PET-OMAD-S (machine-learned potential) predicts that M'-TaYO4 has an incompressibility of 148 GPa.

DFT-PBEsol predicts that B3 BeSe (at 10 GPa) has an incompressibility of 117 GPa. In experiments on BeSe (F-43m) at ambient pressure, the bulk modulus is 92.2 GPa.

DFT-PBEsol predicts that rock-salt LiCl (Fm-3m) has an incompressibility of 35 GPa. Measurements on it find a bulk modulus of 29.8 GPa (rocksalt, 298 K, isothermal, from compiled compressibilities).

DFT-PBEsol predicts that B1 ZnO has an incompressibility of 188 GPa. In experiments on it, the bulk modulus is 202.5 GPa (powder, 300 K, high-pressure X-ray diffraction).

PET-OMAD-S (machine-learned potential) gives CuBa2O2I (No. 166) an incompressibility of 41 GPa.

DFT-PBEsol gives CsCl-type OsSi an incompressibility of 317 GPa.

DFT (r2SCAN) gives InScN2 (No. 123) ((1+1) SL) an incompressibility of 198 GPa.

DFT-PBEsol predicts that GaSc2N3 (No. 139) has an incompressibility of 211 GPa.

PET-OMAD-S (machine-learned potential) predicts that GaAlCdS4 (No. 82) has an incompressibility of 41 GPa.

PET-OMAD-S (machine-learned potential) predicts that HgCdS2 (No. 160) has an incompressibility of 60 GPa.

DFT-PBEsol predicts that GaAlP2 (P-4m2) has an incompressibility of 86 GPa.

PET-OMAD-S (machine-learned potential) predicts that B19 MoIr (Pmma) has an incompressibility of 306 GPa.

PET-OMAD-S (machine-learned potential) gives P-AlTi3C an incompressibility of 149 GPa. Experiment gives it a bulk modulus of 140.4 GPa (powder).

DFT-PBEsol gives IrCu (No. 187) an incompressibility of 267 GPa.

DFT-PBEsol predicts that smithsonite (ZnCO3) (No. 167) (at 10 GPa) has an incompressibility of 180 GPa. Experimentally, ZnCO3 (R-3c) at ambient pressure has a bulk modulus of 124 GPa (compression equation of state).

PET-OMAD-S (machine-learned potential) gives Al3W2 (No. 139) an incompressibility of 158 GPa.